First-principles data

With MACE-MPA-0+D3(BJ) (machine-learned potential), we obtain for tetragonal BaSr₂Hf₃O₉ (space group P4/mmm, tetragonal) a volume per atom of 14.2 A^3/atom. Calculations on trigonal LiBaLaHf₃O₉ (space group P3m1, trigonal) with GGA-PBE yield a density of 7.394 g cm⁻³, a mean distance to the closest neighbouring atom of 2.137 Å, a lattice parameter a of 5.860 Å, a c of 7.270 Å and an average Ba-site bond length (3 nearest neighbors) of 2.843 Å. Calculations on rhombohedral Pt₃NiSi₄ (space group R3, rhombohedral) with MACE-MPA-0 (machine-learned potential) yield a volume per atom of 14.0 A^3/atom. Calculations on Ba7CaHf8O24 (space group Pm-3m) with HSE06@PBE yield a theoretical direct gap Eg,dir of 5.317 eV. With GGA-PBEsol, we obtain for tetragonal YAgTe₂ (space group P4̄2₁m, tetragonal) (ε_[110] = +2%, uniaxial) a lowest ω_opt(Γ) (< 0 if imaginary) of 41.04 cm-1. Calculations on tetragonal GeScGaSe₄ (space group I4̄m2, tetragonal) (fixed GeScSbSe₄ cell) with GGA-PBEsol yield a mean distance to the closest neighbouring atom of 2.695 Å and an average Ga-site bond length (6 nearest neighbors) of 2.747 Å. With RPBE, we obtain for alpha-titanium a mean density of states in a window of roughly ±0.2 eV centred on EF of 1.109 states/eV per atom and an average vF of 2.690 10⁵ m/s. With r²SCAN, we obtain for an isolated sheet of TiSnS₄ an ionization potential of 6.74 eV. With SCAN, we obtain for beta-Si3N4 (space group P63/m) (+1.5% biaxial strain in the (11-20) plane) a direction-averaged hole mass mh (harmonic mean) of 1.002 m₀. With SCAN, we obtain for cubic PtMg₂ (space group Fm3̄m, cubic) a formation energy per atom of -0.80 eV atom⁻¹. Measurements on PtMg2 (I4/mcm) find a formation enthalpy of -195.6 kJ/mol (powder, 298 K, solution calorimetry in tin). With CHGNet 0.3.0 (machine-learned potential), we obtain for Y3AlO6 (space group R3) (-1.6% biaxial strain in the (0001) plane) an energy difference ΔE with respect to the unstrained lattice of 5.979 meV atom⁻¹ and a mean in-plane stress (negative in compression) of -4.635 GPa. With PBE+D3(BJ), we obtain for In4Te2SeS (space group P3m1) (P3m1 order with 25% unlike pairs) a volume per atom of 31.4 A^3/atom. Calculations on monoclinic HfZrCoP (space group P2₁/m, monoclinic) (ε_[100] = -1.5%, uniaxial) with GGA-PBE yield a volume per atom of 16.3 A^3/atom. Calculations on B1 lead telluride (ε_[001] = -1.2%, uniaxial) with CHGNet 0.3.0 (machine-learned potential) yield a lowest ω_opt(Γ) (< 0 if imaginary) of 21.27 cm-1. With GGA-PBEsol, we obtain for trigonal In₄Ga₂P₃Sb₃ (space group P3m1, trigonal) a density of 5.222 g cm⁻³, a mean distance to the closest neighbouring atom of 2.571 Å, a lattice parameter a of 4.278 Å, a c of 21.20 Å and an average P-site bond length (4 nearest neighbors) of 2.540 Å. With GGA-PBEsol, we obtain for MnP-type platinum silicide ((001) plane strained biaxially by -3%) a lattice parameter a of 5.418 Å, a cell parameter along the b axis of 3.499 Å, a c of 6.105 Å, a density of 12.81 g cm⁻³, a mean distance to the closest neighbouring atom of 2.409 Å and a shortest center-to-vertex distance in the Si coordination polyhedron of 2.409 Å. Measurements on PtSi (Pnma) find a = 5.577, b = 3.587, c = 5.916 Å (diffraction, on the paper's own axes). Measurements on unstrained PtSi (MnP type, Pnma) find a density of 12.4 g/cm³. Calculations on monoclinic GaAlO₃ (space group Cm, monoclinic) with GGA-PBE yield a shortest center-to-vertex distance in the Ga coordination polyhedron of 1.840 Å and a longest center-to-vertex distance in the Ga coordination polyhedron of 2.075 Å. With GGA-PBEsol, we obtain for trigonal EuGeN₂ (space group P3m1, trigonal) a volume per atom of 15.4 A^3/atom. With DFT-LDA, we obtain for orthorhombic RuCuAl₄ (space group Cmmm, orthorhombic) ((100) plane strained biaxially by -1%) a volume per atom of 13.5 A^3/atom. With GGA-PBEsol, we obtain for trigonal InGa₅P₃As₃ (space group P3m1, trigonal) (P = 4.5 GPa) a theoretical direct gap Eg,dir of 0.761 eV. Calculations on PbCd2S3 (space group Cc) (-1.2% uniaxial strain along [010]) with GGA-PBEsol (remark: doubtful) yield a direction-averaged hole mass mh (harmonic mean) of 1.043 m₀. With GGA-PBE, we obtain for cubic BiAlO₃ (P = 2.5 GPa) a ΔH relative to R3c of 59.16 meV atom⁻¹. With PBE0@PBE, we obtain for monoclinic ZnSnO₃ (zinc metastannate) (space group C2/m, monoclinic) ((100) plane strained biaxially by +1.6%) a theoretical band gap Eg of 3.05 eV. In experiments on unstrained ZnSnO3 (R-3), the band gap is 3.7 eV (powder, optical absorption). With DFT-LDA, we obtain for cubic Pb₂SnTiS₆ (space group Fm3̄m, cubic) (remark: doubtful: it includes the strain energy of another functional's geometry) a formation energy per atom of -0.47 eV atom⁻¹. With SCAN, we obtain for rhombohedral InBNSb (space group R3m, rhombohedral) a mean density of states in a window of roughly ±0.2 eV centred on EF of 0.115 states/eV per atom. Calculations on cubic MnSe (manganese selenide) (space group Fm3̄m, cubic) with GGA-PBE yield a volume per atom of 19.5 A^3/atom. Experimentally, MnSe (P63mc) has a volume of 24.70 Å³/atom (diffraction). With PBE+U, we obtain for monoclinic Tl₄MnFe₃O₈ (space group C2/m, monoclinic) a net magnetization of 0.06 Bohr magnetons per atom. Calculations on HgZn3Se2Te2 (space group P3m1) (+1.5% biaxial strain in the (0001) plane) with GGA-PBE yield a lattice parameter a of 4.346 Å, a c of 14.09 Å, a density of 5.838 g cm⁻³, a mean distance to the closest neighbouring atom of 2.608 Å, a shortest center-to-vertex distance in the Te coordination polyhedron of 2.667 Å and a longest center-to-vertex distance in the Te coordination polyhedron of 2.811 Å. Calculations on Cu2InAlO4 (space group P-3m1) (-1% biaxial strain in the (10-10) plane) with PET-OMAD-S+D3(BJ) (machine-learned potential) (remark: without LO-TO splitting) yield a maximum zone-center phonon frequency (no LO-TO splitting) of 783 cm-1. Calculations on tetragonal Ba₂ZrPbO₆ (space group P4/mmm, tetragonal) ((001) plane strained biaxially by +1.2%) with GGA-PBEsol yield a lowest ω_opt(Γ) (< 0 if imaginary) of 58.81 cm-1. Calculations on tetragonal ErNd₄Ni₂Ga (space group I4/mcm, tetragonal) with GGA-PBE yield a lattice parameter a of 7.798 Å and a c of 13.23 Å. With PBE+rVV10L, we obtain for FeAu4 (space group R-3m) a net magnetization of 0.60 Bohr magnetons per atom. When FeAu4 (alloy, Fm-3m) is measured, the saturation moment per atom is 0.52 μB (saturation magnetisation at 5 K).